Calculated properties

Within GGA-PBE, Li3Co4O4F3 (I4/mmm) (-2% biaxial strain in the (001) plane) is found to have a computed energy band gap of 0.00 eV.
Within SevenNet-0 (machine-learned potential), K5NI2 (#123) is found to have a lowest optical phonon frequency at Γ (imaginary shown as negative) of -49.32 cm⁻¹.
Within GGA-PBEsol, PbZnSSe (#156) is found to have an average electron effective mass of 0.57 m_0.
B8 AlP was studied in r²SCAN, where its volume per atom equals 16.0 A^3/atom.
Within GGA-PBE, NbZrSnO6 (P3m1) is found to have a volume per atom of 11.4 A^3/atom.
Na2LiBiO4 (#187) was studied in revPBE, where its volume per atom equals 15.3 A^3/atom.
Within SCAN, Lu2Pt8GaSb (R3m) (remark: doubtful: the average over energy may be far from the value at the Fermi level itself, and can even change the other way) is found to have a near-Fermi-level density of states (DOS, window half-width ≈ 0.4 eV) of 0.382 states/eV per atom.
Within HSE06@PBE, a sheet of WMo3S8 (uniaxial strain of +4.5% parallel to the shortest primitive vector, no Poisson relaxation) is found to have a computed energy band gap of 1.69 eV.
Te-I (+1.6% (0001) biaxial strain) was studied in r²SCAN+D3(BJ), where its lowest optical phonon frequency at Γ (imaginary shown as negative) equals 86.72 cm⁻¹.
Within GGA-PBE, Sr2BiH (#123) (remark: without LO-TO splitting) is found to have a maximum zone-center phonon frequency (no LO-TO splitting) of 591 cm⁻¹.
rock-salt SnTe (#225) (-2% (110) biaxial strain) was studied in revPBE, where its volume per atom equals 32.7 A^3/atom. As measured, unstrained SnTe (Fm-3m) has a volume of 31.45 Å³/atom (diffraction).
zinc-blende ZnS (F-43m) (+2% biaxial strain in the (111) plane) was studied in GGA-PBE, where its volume per atom equals 20.8 A^3/atom. As measured, unstrained ZnS (F-43m) has a volume of 19.84 Å³/atom (diffraction).
Within GGA-PBEsol, willemite-II Si3N4 (+3% biaxial strain parallel to (001), zero out-of-plane strain) (remark: doubtful) is found to have a harmonic mean of the directional hole effective masses of 1.350 m_0.
h-BN (#194) (+1% strain applied along the [11-20] axis) was studied in rev-vdW-DF2, where its volume per atom equals 9.0 A^3/atom. In the lab, unstrained BN (P63/mmc) shows a volume of 9.04 Å³/atom (diffraction).
Within GGA-PBEsol, RuCo2 (I4/mcm) is found to have a volume per atom of 12.5 A^3/atom.
Within r²SCAN, CuIn (#166) is found to have a near-Fermi-level density of states (DOS, window half-width ≈ 0.2 eV) of 0.396 states/eV per atom and an energy difference ΔE with respect to the P4/mmm phase of 46.94 meV per atom.
HfZrSnO6 (#156) was studied in LAK, where its computed energy band gap equals 3.16 eV.
A sheet of LiGaCl4 was studied in GGA-PBE, where its lattice parameter a equals 3.606 Å, its length of lattice vector b equals 6.249 Å, its ⟨dNN⟩ equals 2.398 Å and its out-of-plane distance between the outermost atoms equals 2.798 Å.
Within PET-OMat-S (machine-learned potential), LiCdAsO4 (I-4) is found to have a lowest optical phonon frequency at Γ (imaginary shown as negative) of 119.4 cm⁻¹.
In2B3N3As2 (#160) (under 6 GPa) was studied in rVV10 (remark: doubtful), where its near-Fermi-level density of states (DOS, window half-width ≈ 0.2 eV) equals 0.176 states/eV per atom.
Within rev-vdW-DF2, W4S7Se (Pm) (+1% uniaxial strain along [010], other dimensions held) is found to have a computed direct band gap of 1.397 eV.
Within GW (G0W0 from PBE), cristobalite-type BAsO4 (I-4) (+3% biaxial strain in the (001) plane) is found to have a computed energy band gap of 7.10 eV.
Within GGA-PBEsol, hcp Y (P63/mmc) is found to have a theoretical density of 4.715 g cm⁻³, a ⟨dNN⟩ of 3.483 Å, a lattice parameter a of 3.595 Å, a lattice constant c of 5.593 Å and a mean distance between the yttrium site and the 12 closest atoms of 3.539 Å. Experiment gives it a density of 4.47 g/cm³ (hcp, 298 K) and a = 3.648, c = 5.732 Å (α-Y, Mg type).
Within GGA-PBE, TiMoAl2 (Pmmm) (at 3 GPa) is found to have a near-Fermi-level density of states (DOS, window half-width ≈ 0.2 eV) of 0.564 states/eV per atom.
Within PBE+D3(BJ), ScInSe2Te (#160) (remark: doubtful: the gap is so narrow that the bands may be inverted) is found to have a harmonic mean of the directional hole effective masses of 0.404 m_0.
Sb3Ga2P4As (#160) was studied in GGA-PBE, where its volume per atom equals 29.3 A^3/atom.
Within LAK, In2NAs (#156) is found to have a near-Fermi-level density of states (DOS, window half-width ≈ 0.2 eV) of 0.160 states/eV per atom.
CuGaO2 (P3m1) was studied in r²SCAN+D4 (remark: doubtful: the average over energy may be far from the value at the Fermi level itself, and can even change the other way), where its near-Fermi-level density of states (DOS, window half-width ≈ 0.2 eV) equals 0.333 states/eV per atom.
Cr2VC2 (Cmcm) was studied in GGA-PBE, where its lattice parameter a equals 2.843 Å, its length of lattice vector b equals 9.170 Å and its lattice constant c equals 7.094 Å. As measured, it has a = 2.854, b = 9.284, c = 6.999 Å (diffraction, on the paper's own axes).
TaTe4 (#124) was studied in r²SCAN, where its single-crystal elastic constant C44 equals 14.55 GPa, its Poisson's ratio (Voigt–Reuss–Hill average) equals 0.243, its polycrystalline longitudinal sound velocity equals 3.037 km s⁻¹, its shear sound speed (polycrystalline) equals 1.769 km s⁻¹ and its θD from elastic constants equals 187.7 K.
Within r²SCAN, Heusler TiCo2Mn (Fm-3m) (remark: doubtful) is found to have a total magnetic moment per atom of 1.25 Bohr magnetons per atom.
Within GGA-PBEsol, IrCo3GeSi3 (#6) is found to have a total magnetic moment per atom of 0.05 Bohr magnetons per atom.